{"formula": "In2SiS3", "sg": "P-1", "xc": "r2SCAN+rVV10", "C45 [GPa]": -0.2, "C46 [GPa]": -0.4, "C56 [GPa]": -0.2}
{"formula": "RbNaAt2", "sg": "R-3m", "xc": "r2SCAN+rVV10", "hole effective mass in the ab plane [mₑ]": 2.3, "effective mass of holes in the c direction [mₑ]": 2.5}
{"formula": "lithium orthogermanate", "sg": "Cmcm", "xc": "r²SCAN", "C44 [GPa]": 58.6, "C55 [GPa]": 50.7, "C66 [GPa]": 47.2}
{"formula": "C20H14O2", "sg": "P-1", "xc": "r2SCAN+rVV10", "average volume per atom [A^3/atom]": 9.2, "measured": "volume = 10.10 Å³/atom (293 K, diffraction)"}
{"formula": "VMnNi6", "sg": "P4/mmm", "xc": "r²SCAN", "lightness (L*)": 86, "redness (a*)": 1, "color parameter b*": 0.00, "metric chroma C*_ab": 1}
{"formula": "Ta5Nb2W5", "sg": "C2/m", "xc": "r²SCAN", "average volume per atom [A^3/atom]": 17.0}
{"formula": "YbGaGe", "sg": "P63/mmc", "xc": "r²SCAN", "principal EFG component V_zz at the Ga site [×10²¹ V/m²]": 2.18, "EFG asymmetry (Ga)": 0.00, "magnitude of e²qQ/h at the Ga site [MHz]": 9.02, "highest nuclear quadrupole resonance frequency of gallium [MHz]": 4.51, "principal EFG component V_zz at the Ge site [×10²¹ V/m²]": -3.63, "EFG asymmetry (Ge)": 0.00}
{"formula": "BaNb3S6", "sg": "P63/mcm", "xc": "r²SCAN", "principal EFG component V_zz at the Ba site [×10²¹ V/m²]": -15.6, "EFG asymmetry (Ba)": 0.00, "magnitude of e²qQ/h at the Ba site [MHz]": 88.8, "highest nuclear quadrupole resonance frequency of barium [MHz]": 44.4, "principal EFG component V_zz at the S site [×10²¹ V/m²]": -2.43, "EFG asymmetry (S)": 0.25}
{"formula": "RbLiNd2S4", "sg": "Cmcm", "xc": "r2SCAN+rVV10", "energy separation between the two highest valence bands [eV]": 0.00}
{"formula": "Na2Mo3Te3O16", "sg": "C2", "xc": "r²SCAN", "Bader volume averaged over Na sites [Å3]": 9.1, "Bader volume averaged over Mo sites [Å3]": 9.0, "Bader volume averaged over Te sites [Å3]": 17.2, "Bader volume averaged over O sites [Å3]": 15.0}
{"formula": "HgTl2Te", "sg": "R-3m", "xc": "r2SCAN+rVV10 shifted to the HSE06 gap", "theoretical absorption onset relative to the band gap [eV]": 0.94, "energy at which direct absorption first reaches 10 per micrometre [eV]": 1.49, "direct absorption coefficient at 589 nm [per μm]": 90, "η_max of an ideal 0.5 μm thick solar cell (direct transitions only) [%]": 3.1}
{"formula": "SrIr4Ga2Ge4", "sg": "I-42m", "xc": "HSE06", "theoretical band gap [eV]": 0.37}
{"formula": "manganese(II) hexacyanoruthenate(II)", "sg": "P-31m", "xc": "r²SCAN", "N 2p PDOS per atom integrated over occupied states": 3.8, "N 2p-band center vs. VBM (occupied states) [eV]": -4.35}
{"formula": "rhombohedral GST124", "xc": "r2SCAN+rVV10", "Bader volume averaged over Ge sites [Å3]": 20.2, "Bader volume averaged over Sb sites [Å3]": 25.6, "Bader volume averaged over Te sites [Å3]": 36.3}
{"formula": "Ra3(AsO4)2", "sg": "R-3m", "xc": "r²SCAN", "As 4s PDOS per atom integrated over occupied states": 0.5, "As 4s-band center vs. VBM (occupied states) [eV]": -7.30, "As 4p PDOS per atom integrated over occupied states": 1.2, "As 4p-band center vs. VBM (occupied states) [eV]": -3.80, "O 2p PDOS per atom integrated over occupied states": 5.1, "O 2p-band center vs. VBM (occupied states) [eV]": -1.59}
{"formula": "MgPdSn3", "sg": "C2/m", "xc": "r²SCAN", "Pd 4d partial density of states at the Fermi level per eV per Pd atom": 0.13, "Sn 5s partial density of states at the Fermi level per eV per Sn atom": 0.073, "Sn 5p partial density of states at the Fermi level per eV per Sn atom": 0.33}